DFT results

lithia (space group Fm-3m), +0.8% (111) biaxial strain by MACE-MPA-0+D3(BJ) (machine-learned potential) -> strain energy 0.561 meV per atom, average of the two in-plane principal stresses (tension taken as positive) 1.391 GPa
FeCoNi₂B₂ (space group Fmm2) by DFT-PBE -> density of electronic states g(E) within roughly 0.2 eV on either side of the Fermi level 0.866 states/eV per atom, near-EF spin polarization -38.82 %, maximum spin magnetic moment on a single atom 2.138 μB
HfTi₂NbSi₄ (space group Pmmm) by DFT-r2SCAN -> volume 15.6 A^3/atom
Zn2STe (space group P3m1) by HSE06+D3(BJ) -> theoretical band-gap energy 1.41 eV; vs expt.: ZnS0.5Te0.5 (alloy): band gap = 2.36 eV
MnCo₆ (space group Cmcm) by DFT-PBEsol (remark: doubtful) -> volume 10.6 A^3/atom
HfZr₂N₃ (space group P2₁/m), uniaxial strain ∥ [100]: +1.5%, transverse dimensions constant by PET-OMat-S (machine-learned potential) -> strain energy 3.161 meV per atom, axial stress under uniaxial loading (tensile positive) 5.564 GPa
ZrSn₄S₈Se₂ (space group P3m1) by r²SCAN+rVV10 -> theoretical band-gap energy 0.82 eV
Mn₃Fe₃Sn₂ (space group P-6m2), -3% (0001) biaxial strain by DFT-r2SCAN -> net magnetic moment μ 1.96 μ_B/atom
GaB₃P₄ (space group P-43m) by DFT-PBEsol (remark: doubtful: the gap is so narrow that the bands may be inverted) -> conduction-band effective mass 0.23 m_e
NaYbS₂ (space group R-3m), same cell size and shape as NaYbSe₂ by DFT-r2SCAN -> conduction-band effective mass 0.62 m_e
WNiSi2 (space group P4/mmm) by MACE-MPA-0 (machine-learned potential) -> elastic stiffness c44 52.76 GPa, Poisson's ratio from the Hill-averaged bulk and shear moduli 0.389, speed of sound (longitudinal, polycrystalline) 5.848 km s⁻¹, polycrystalline shear wave velocity 2.495 km s⁻¹, Debye temperature from elastic constants 359.3 K
In₂NAs (space group R3m) by DFT-PBE -> lowest q = 0 optical phonon frequency ν_opt (minus sign if imaginary) 53.25 cm^-1
full-Heusler ZrCo₂Sn by vdW-DF-C09 -> E_f -0.41 eV atom⁻¹
Hf3VAlSi3 (space group Pm) by PET-OMAD-S (machine-learned potential) -> isotropic shear modulus μ (Hill approximation) 82.90 GPa, VRH Young's modulus 208.3 GPa
Sr₂BiNbO₆ (space group Amm2) by DFT-PBEsol -> Debye temperature from elastic constants 188.8 K
HfZr₃Se₈ (space group P-3m1), +1% (0001) biaxial strain by PBE+D3(BJ) -> strain along the (0001) plane normal -0.399 %
TaNbC2 (space group P-6m2) by LDA+SOC -> density of electronic states g(E) within roughly 0.2 eV on either side of the Fermi level 0.410 states/eV per atom, average vF 4.332 10⁵ m/s
Sc₂InGaN₄ (space group I4/mmm), +3% (001) biaxial strain by DFT-PBE -> strain energy 17.59 meV per atom, average of the two in-plane principal stresses (tension taken as positive) 7.807 GPa
TiNi₃ (space group Pm-3m), same cell size and shape as FeNi₃ by EAM (force field) -> speed of sound (longitudinal, polycrystalline) 6.738 km s⁻¹, polycrystalline shear wave velocity 3.452 km s⁻¹, Debye temperature from elastic constants 516.0 K
β-H₂CdO₂ by DFT (LDA) -> bulk modulus B0 65 GPa; vs expt.: bulk modulus = 37.6 GPa (powder, 300 K, X-ray diffraction in a diamond anvil cell)
face-centered cubic cobalt, +1% (110) biaxial strain by DFT-PBE -> volume 11.0 A^3/atom; vs expt.: unstrained Co (Fm-3m): volume = 11.17 Å³/atom (diffraction)
akimotoite (MgSiO3) (space group R-3) by DFT-r2SCAN (remark: doubtful: it includes the strain energy of another functional's geometry) -> relative energy vs. the C2/m polymorph -145.1 meV per atom
PZT 50/50 (space group P4mm) by SCAN -> E_f -2.65 eV atom⁻¹
MgNiO₂ (space group P3m1) by AM05 (remark: doubtful) -> conduction-band effective mass 2.71 m_e